ZnGe2HfO5 (space group P3m1) was studied in GGA-PBE (remark: doubtful: it includes the strain energy of another functional's geometry), where its energy of formation equals -1.73 eV per atom.

Within r2SCAN meta-GGA, face-centered cubic Au is found to have a volume of 17.8 Å³ per atom. Experiment gives it a volume of 16.88 Å³/atom (293 K, diffraction).